Calculated properties

Calculations on ZnBe4S5 [I-4] with r²SCAN yield a net spin moment of 0.00 μ_B/atom.

Experimentally, Ba2Cu3O4Cl2 (I4/mmm) has a volume of 19.10 Å³/atom (diffraction). With r2SCAN+rVV10, we obtain for Ba2Cu3O4Cl2 [I4/mmm] a cell volume per atom of 18.9 Å³/atom.

With r2SCAN+U, we obtain for usovite-type Ba2CaCuFe2F14 a spin polarisation of the current along its most favourable direction of 0.0 %, a largest altermagnetic splitting between spin-up and spin-down bands of 0.00 eV, an avg. altermagnetic splitting ΔE_avg of 0.000 eV and an altermagnetic (AM) stabilisation energy ΔE = min(E_non-AM) − min(EAM) of -0.5 meV per magnetic atom.

With r²SCAN, we obtain for LiLuSi [P-62m] (no spin) a formation enthalpy of -0.63 eV atom⁻¹.

Calculations on W3MoO8 [P3m1] with r²SCAN yield a net spin moment of 0.17 μ_B/atom.

Calculations on Sr2EuWO6 [P21/c] with r²SCAN yield a calculated bandgap energy of 0.00 eV.

With r²SCAN, we obtain for Na2Si3O7 (disodium trisilicate) [C2/c] a formation enthalpy of -2.74 eV atom⁻¹.

Calculations on KPd3BiS2 [R-3m] with r²SCAN yield a net spin moment of 0.00 μ_B/atom.

With r²SCAN, we obtain for Na6Ga5As5O3 [R3m] a formation enthalpy of -0.99 eV atom⁻¹.

Calculations on BaPt(CN)4 [P4/mmm] with HSE06 yield a calculated smallest direct gap of 3.63 eV.

With r2SCAN+rVV10, we obtain for (PCl3)(POCl3) [P-1] a net spin moment of 0.00 μ_B/atom.

Calculations on Pr6Fe13In [I4/mcm] with r²SCAN yield a cell volume per atom of 19.9 Å³/atom.